| compound | symmetry | measured | method | density of states within about 0.2 eV of the Fermi level [states/eV per atom] | spin polarisation near the Fermi level [%] | largest spin moment on one atom [μB] |
|---|---|---|---|---|---|---|
| cubic LaFeO3 | Pm-3m | LaFeO3 (Pnma): ordered moment = 4.65 μB (for Fe, 43 K, neutron powder diffraction) | BLYP | 0.462 | -53.60 | 2.979 |